Calculated properties

Calculations on LaNb2Ru3 (P4/mmm, no. 123) with r2SCAN+SOC yield an average volume per atom of 18.0 Å³ per atom. Calculations on CrAs2 (C2/m, no. 12) (ε_[001] = +3%, uniaxial) with HSEsol yield an average volume per atom of 14.5 Å³ per atom. Calculations on Hg4SnS4Te (R3m, no. 160) with HSE06 yield an average volume per atom of 22.8 Å³ per atom. Calculations on Ti2RuCu (P4/mmm) with PBEsol yield an average volume per atom of 14.0 Å³ per atom. Calculations on TaW5 (Cmmm) with r2SCAN+D3(BJ) yield an average volume per atom of 16.0 Å³ per atom. With LDA, we obtain for Cd2SnGeAs4 (I-42m, no. 121) an average volume per atom of 25.8 Å³ per atom. Calculations on NaGeCl3 (R3c) (+0.75% biaxial strain in the (0001) plane) with GAM yield an average volume per atom of 30.6 Å³ per atom. Calculations on Be3Mg5S6Se2 (P3m1) with M06-SX yield an average volume per atom of 20.0 Å³ per atom. Calculations on orthorhombic NiSi (Pnma, no. 62) (ε_[100] = -1%, uniaxial) with r2SCAN yield an average volume per atom of 11.9 Å³ per atom. Experimentally, unstrained NiSi (Pnma) has a volume of 12.15 Å³/atom (diffraction). Calculations on Cd4Se3Te (Cmmm) with HSE12 yield an average volume per atom of 24.2 Å³ per atom. Calculations on Sr3CdS4 (Pm-3m, no. 221) with mBEEF yield an average volume per atom of 26.5 Å³ per atom. Calculations on B1 ScSe with r2SCAN yield an average volume per atom of 20.3 Å³ per atom. In experiments on it, the volume is 20.09 Å³/atom (diffraction). Calculations on alpha-SnSe (ε_[100] = -0.8%, uniaxial) with rVV10 yield an average volume per atom of 28.7 Å³ per atom. In experiments on unstrained SnSe (Fm-3m), the volume is 27.27 Å³/atom (diffraction). With r2SCAN, we obtain for KGaO2 (Pna2_1, no. 33) an average volume per atom of 15.3 Å³ per atom. Measurements on KGaO2 (Pbca) find a volume of 15.07 Å³/atom (diffraction). With MACE-MPA-0 (machine-learned potential), we obtain for Ba2Ir2CoRhB4 (C222, no. 21) an average volume per atom of 17.8 Å³ per atom. With GFN1-xTB (tight binding), we obtain for Pt7Sn (Fm-3m) an average volume per atom of 16.6 Å³ per atom. With LDA, we obtain for monoclinic GaTe an average volume per atom of 28.3 Å³ per atom. Experiment gives it a volume of 29.94 Å³/atom (diffraction). With r2SCAN, we obtain for CaMg2Bi2 (P-3m1) (at 0.5 GPa) an average volume per atom of 29.7 Å³ per atom. In experiments on CaMg2Bi2 (P-3m1) at ambient pressure, the volume is 29.76 Å³/atom (diffraction). With PBEsol, we obtain for RbKAu2C4 (P-4m2, no. 115) an average volume per atom of 25.3 Å³ per atom. With r2SCAN+rVV10, we obtain for Cs2NaAsBr2Cl4 (I4/mmm, no. 139) an average volume per atom of 30.0 Å³ per atom. With r2SCAN, we obtain for HfPdNi2Ge2 (P4mm, no. 99) an average volume per atom of 14.6 Å³ per atom. With optB88-vdW, we obtain for Ga2Se2Te (R3m) an average volume per atom of 24.8 Å³ per atom. Experiment gives Ga2Se2Te (I41md) a volume of 28.26 Å³/atom (diffraction). With BEEF-vdW, we obtain for LaYRu2Si2 (P4mm, no. 99) an average volume per atom of 20.5 Å³ per atom. Calculations on YTeO (Cmce) with r2SCAN yield an average volume per atom of 20.8 Å³ per atom.